BEEF-vdW gives tetragonal CaRh2GeP (space group I4mm, no. 107) a V/N of 17.3 Å3/atom.

DFT (PBEsol) predicts that L12-ordered Au3Cu has a V/N of 15.7 Å3/atom. Experimentally, Au3Cu (Pm-3m) has a volume of 17.07 Å³/atom (diffraction).

LDA (VWN) predicts that cubic Hf3SnO8 (space group P-43m, no. 215) has a calculated minimum vertical band gap of 4.027 eV.

rev-vdW-DF2 predicts that trigonal MgBi2O6 (space group P-31m, no. 162) has an isotropic shear modulus μ (Hill approximation) of 47.50 GPa, a polycrystalline Young's modulus (Hill) of 123.5 GPa, a single-crystal elastic constant C11 of 209.0 GPa, a single-crystal elastic constant C12 of 108.8 GPa, a single-crystal elastic constant C13 of 63.42 GPa and a single-crystal elastic constant C33 of 110.3 GPa.

OFR2 gives trigonal Y3As2Bi (space group P-3m1, no. 164) (+0.8% biaxial strain in the (0001) plane) a V/N of 26.2 Å3/atom.

PBEsol+SOC predicts that hexagonal TiAg3 (space group P6_3/mmc, no. 194) (+1% biaxial strain in the (0001) plane) has a DOS within ~0.2 eV of E_F of 1.042 states/eV per atom, a largest atomic spin magnetic moment of 0.641 Bohr magnetons and a maximum on-site orbital magnetic moment (absolute value) of 0.009 Bohr magnetons.

DFT (PBEsol) gives monoclinic IrAgCu3 (space group Cm, no. 8) (+2.4% biaxial strain in the (001) plane) (remark: without LO-TO splitting) a maximum zone-center phonon frequency (no LO-TO splitting) of 249 cm^-1.

rVV10 gives tetragonal LaRhAs (space group I4_1md, no. 109) (-2.25% biaxial strain in the (001) plane, other dimensions held) a DOS within ~0.2 eV of E_F of 0.546 states/eV per atom.

DFT (PBEsol) gives rhombohedral Na2CaSnCl6 (space group R3, no. 146) (remark: without LO-TO splitting) a maximum zone-center phonon frequency (no LO-TO splitting) of 231 cm^-1.

r²SCAN+rVV10 gives B2PN (space group Amm2) (remark: doubtful: the cell and its end members may not have kept one structure) a mixing enthalpy with respect to Fmm2 BN and Fmm2 BP of 426.7 meV atom⁻¹.

HISS predicts that rhombohedral Zr3O (space group R-3c, no. 167) has a DOS within ~0.2 eV of E_F of 0.233 states/eV per atom.

B1WC predicts that orthorhombic ordered In0.8Al0.2N (space group Imm2, no. 44) (+2.4% uniaxial strain along [010]) has a calculated minimum vertical band gap of 0.946 eV.

r²SCAN+SOC predicts that In4NSb3 (space group P3m1) has a DOS within ~0.2 eV of E_F of 0.151 states/eV per atom.

mBJ predicts that tetragonal Ba4Hf3PbO12 (space group P4/mmm, no. 123) has a calculated E_g of 1.75 eV.

r²SCAN+D3(BJ)-ATM gives hexagonal ScZrN (space group P-6m2, no. 187) a DOS within ~0.2 eV of E_F of 0.332 states/eV per atom.

OFR2 predicts that trigonal Ca2MgH6 (space group P-3m1, no. 164) has a V/N of 10.0 Å3/atom.